{"compound": "In2AuAg", "space_group": "Fm-3m", "system": "on the lattice of Mg2AuAg", "method": "DFT (PBEsol)", "DOS near EF (about ±0.2 eV) [states/eV per atom]": 0.415, "direction-averaged ωp [eV]": 8.349, "orientationally averaged ρλ figure of merit [10⁻¹⁶ Ω m²]": 7.914}
{"compound": "silver gallium aluminum oxide (Ag2GaAlO4)", "space_group": "P-6m2", "method": "r2SCAN meta-GGA", "wavenumber of the lowest-lying optical phonon at the Brillouin zone centre (negative if imaginary) [cm^-1]": 20.40, "average κL at 300 K [W/(m·K)]": 25.29, "lattice thermal conductivity perpendicular to the c axis at 300 K [W/(m·K)]": 27.24, "average lattice thermal conductivity of the isotopically pure crystal at 300 K [W/(m·K)]": 25.63}
{"compound": "aluminum monotelluride", "space_group": "F-43m", "method": "HSE06+D3(BJ)", "remark": "doubtful: it includes the strain energy of another functional's geometry", "structural energy difference relative to the R3m form [meV/atom]": 600.5}
{"compound": "ferroelectric lithium tantalate", "space_group": "R3c", "system": "+1.6% equibiaxial strain in (10-10), other strain components zero", "method": "GW (G0W0@PBEsol)", "theoretical band gap [eV]": 5.43, "observed": "unstrained LiTaO3 (R3c): band gap = 4.8 eV (powder, UV-vis diffuse reflectance)"}
{"compound": "PdNb2S4Te2", "space_group": "C2/m", "method": "HSE06+D3(BJ)", "cell volume per atom [Å3/atom]": 19.8}
{"compound": "lanthanum yttrium selenide (LaYSe3)", "space_group": "Pnma", "method": "HSE06 hybrid DFT", "me* [m_0]": 1.09}
{"compound": "barium gallium oxide (Ba2GaO4)", "space_group": "I4/mmm", "method": "r2SCAN meta-GGA", "ρ_calc [g/cm3]": 6.340, "mean nearest-neighbour (NN) spacing [Å]": 2.210, "cell length a [Å]": 4.026, "mean bond length between the Ga site and its 6 nearest neighbours [Å]": 2.008}
{"compound": "BaZn2GeGa", "space_group": "I4mm", "method": "DFT-LDA", "theoretical band gap [eV]": 0.00}
{"compound": "Be2SeTe", "space_group": "I-42d", "method": "PBEsol+D3(BJ)", "remark": "doubtful", "me* [m_0]": 0.30}
{"compound": "scandium indium oxide (ScIn3O6)", "space_group": "Pmn21", "method": "vdW-DF2", "me* [m_0]": 0.18}
{"compound": "Sr2GaSi", "space_group": "Amm2", "method": "MS2", "formation energy per atom [eV per atom]": -0.43}
{"compound": "scandium oxide (Sc6O)", "space_group": "P-31m", "system": "uniaxial [0001] strain of -3%", "method": "DFT (PBEsol)", "cell volume per atom [Å3/atom]": 19.8}